ZnPdF6 (R-3): theory against experiment

Volume. In the lab it is 12.10 Å³/atom (diffraction). Calculations give 12.75 Å³/atom with HSE06, 11.26 Å³/atom with LDA, 12.19 Å³/atom with rev-vdW-DF2, 12.29 Å³/atom with PET-OMAD-S (machine-learned potential), 12.03 Å³/atom with optB88-vdW, 12.08 Å³/atom with r2SCAN, 12.26 Å³/atom with PBEsol, 12 Å³/atom with r2SCAN0, 12.03 Å³/atom with WC, 11.85 Å³/atom with r2SCAN+D3(BJ), 12.41 Å³/atom with PET-OMat-S+D3(BJ) (machine-learned potential) and 11.68 Å³/atom with r2SCAN+rVV10.

Density. Measurements give 4.9 g/cm³ (LiSbF6 type, X-ray). Calculations give 4.94 g/cm³ with r2SCAN0, 4.91 g/cm³ with r2SCAN, 4.878 g/cm³ with PBEsol, 4.65 g/cm³ with HSE06, 4.87 g/cm³ with rev-vdW-DF2 and 5.08 g/cm³ with r2SCAN+rVV10.

Lattice constant c. Experiment gives 13.69 Å. Calculations give 13.61 Å with PBEsol and 13.65 Å with r2SCAN.